Simulation summary

Calculations on Al$_{2}$Ru (space group P4/mmm, no. 123) with DFT (LDA) yield a D(E) averaged from about 0.4 eV below to about 0.4 eV above E$_{F}$ of 0.402 states/eV per atom and an ω$_{max}$(Γ) of the simulation cell of 418.5 cm-1.
Calculations on orthorhombic Ce2CuO4 (space group Cmce) with DFT (r2SCAN) yield a magnetic moment of 0.22 Bohr magnetons per atom.
Calculations on MnV$_{2}$ (space group I4/mmm, no. 139) with PET-OMat-S (machine-learned potential) yield a formation energy of -0.24 eV atom⁻¹.
With DFT (r2SCAN), we obtain for rutile germania (space group P4$_{2}$/mnm, no. 136) (under biaxial strain of -2.25% in the (110) plane) an average volume per atom of 9.0 A^3/atom. Experiment gives unstrained GeO2 (P42/mnm) a volume of 9.21 Å³/atom (diffraction).
Calculations on FeNaO$_{6}$Br (space group P312, no. 149) (same cell size and shape as NaFeO$_{6}$I) with TASK yield a magnetic moment of 0.40 Bohr magnetons per atom.
Calculations on Ga$_{2}$SiSe (space group I$\bar{4}$2d, no. 122) ((100)-plane biaxial strain: +1%, cell clamped out of plane) with DFT (r2SCAN) yield a total energy per atom referenced to zero strain of 2.046 meV/atom and a mean in-plane stress (negative in compression) of 1.385 GPa.
With DFT (r2SCAN), we obtain for InLaY$_{2}$O (space group P4/mmm, no. 123) an average volume per atom of 23.4 A^3/atom.
Calculations on YLi$_{2}$NaP$_{2}$ (space group P$\bar{3}$m1, no. 164) with DFT-PBEsol yield a Debye temperature from elastic constants of 498.7 K.